Simulation summary

[r²SCAN] Li4BrCl3 in No. 221: calculated bandgap energy = 6.8 eV
[GGA-PBEsol] TaNb2TiC4 in No. 10, neutral Nb on the Ta site (NbTa), 32-atom cell, from the pure elements (remark: doubtful: it includes the strain energy of another functional's geometry): formation energy E_f = 0.2 eV
[GGA-PBE] Al5Cu in No. 10, (001) surface, 6.7 Å film (remark: doubtful: it includes the strain energy of another functional's geometry): surface energy γ = 0.7 J m⁻²
[LDA] MoN in P63/mmc: N(E) within ~0.4 eV of E_F = 0.450 states/eV per atom
[GGA-PBEsol] HfO2, (001) film, about 8 Å thick: calculated smallest valence-to-conduction band gap at the same k-point = 3.247 eV
[GGA-PBE] Cd2STe in No. 156: atomic volume = 31 Å³/atom
[GGA-PBEsol] Ni2GeSi in No. 25, (110) surface, 6.8 Å film: average distance from each atom to its closest neighbor = 2.331 angstrom, extent of the slab's atomic coordinates along the surface normal = 4.748 angstrom, smallest interatomic separation = 2.279 angstrom
[GGA-PBEsol] TiSb2 in No. 140, (101) surface, 6.5 Å film: work function φ = 4.4 eV
[GGA-PBEsol] AlGaAu in No. 166, (11-20) surface, 8.5 Å film: calculated bandgap energy = 0.0 eV
[r²SCAN] w-BN in P63mc, (11-20) surface, 7.7 Å film: E_vac − E_VBM = 6.9 eV
[r²SCAN+D3(BJ)] ZnMgCl4 in No. 115, Au substitutional on Mg (AuMg), 1 in 4: net spin magnetic moment per cell = 0.999 Bohr magnetons, maximum atom-resolved spin moment = 0.450 Bohr magnetons
[optB86b-vdW] Zn7Mo in No. 225, neutral C interstitial (C_i), 32-atom cell, Mo-rich (remark: doubtful: it includes the strain energy of another functional's geometry): formation energy E_f = 1.9 eV
[GGA-PBEsol] RuFe7 in No. 187 (remark: doubtful): N(E) within ~0.4 eV of E_F = 1.223 states/eV per atom
[HSE03] In3AsSb2 in No. 119, (100) surface, 9.2 Å film: electron affinity (EA) = 3.9 eV
[GGA-PBE] CuAl2-type CrSb2 in I4/mcm, (101) surface, 4.3 Å film: surface energy γ = 0.4 J m⁻²
[PBE+D3] AlGa3Sb2As2 in No. 115, Pb substitutional on Al (PbAl), 1 in 4 (remark: doubtful: it includes the strain energy of another functional's geometry): ΔE_sub = 1.2 eV
[PBE+D3(BJ)] CdZn3O4 in P3m1, (11-20) surface, 8.2 Å film (remark: doubtful: it includes the strain energy of another functional's geometry): surface energy γ = 1.0 J m⁻²
[MACE-MPA-0 (machine-learned potential)] NaLiNb2O6 in R3, neutral Nb interstitial, 40-atom cell, from the pure elements: formation energy E_f = 1.2 eV
[GGA-PBE] Na2Te in No. 62: unit-cell edge length a = 7.962 angstrom, cell parameter along the b axis = 4.805 angstrom, length of lattice vector c = 9.395 angstrom
[GGA-PBE] Ga5Sb4Bi in No. 160, (11-20) surface, 6.6 Å film: surface energy γ = 0.4 J m⁻²
[LDA] AlZnScO4 in No. 160, (11-20) surface, 4.9 Å film: surface energy γ = 1.0 J m⁻²
[PET-OMat-S (machine-learned potential)] MoRu in P-6m2, (11-20) surface, 8.3 Å film: surface energy γ = 2.6 J m⁻²
[revTPSS] WP in No. 109: N(E) within ~0.4 eV of E_F = 0.495 states/eV per atom
[GGA-PBEsol] NiCoSi2 in No. 31, (100) surface, 9.4 Å film: average distance from each atom to its closest neighbor = 2.228 angstrom, extent of the slab's atomic coordinates along the surface normal = 7.689 angstrom, smallest interatomic separation = 2.180 angstrom
[HSE06@PBE] Al2GaN3, thin (010)-oriented layer, about 14 Å thick ({110} on the underlying cubic axes): electron affinity (EA) = 2.9 eV
[revTPSS] MoTe4Br, neutral Mo vacancy (VMo) in a sheet, 36-atom cell: electron affinity (EA) = 4.2 eV
[LAK] MoWS4, two-dimensional structure: electron affinity (EA) = 4.2 eV
[HSE06] ZrGeTe in No. 129, Hf substitutional on Zr (HfZr), 6.25% Hf (remark: doubtful): calculated widest DOS gap near the Fermi level E_F = 0.264 eV, calculated electronic gap between occupied and empty levels = 0.264 eV; vs lab value: undoped ZrGeTe (tetragonal ZrSiS-type (PbFCl-type), P4/nmm): band gap = 0 eV (metallic, no gap)
[GGA-PBEsol] 6H-Ta2Ba4O9 in No. 176, Mo substitutional on Ta (MoTa), 1 in 4 (remark: doubtful): maximum atom-resolved spin moment = 0.360 Bohr magnetons
[PET-OMat-S (machine-learned potential)] In2SeS in No. 31: bulk modulus = 17 GPa
[SCAN] calcite-type TiBO3: magnetization M = 0.2 μB/atom
[WC] ZnMgO2 in No. 156, (11-20) surface, 4.9 Å film (remark: doubtful: it includes the strain energy of another functional's geometry): surface energy γ = 1.4 J m⁻²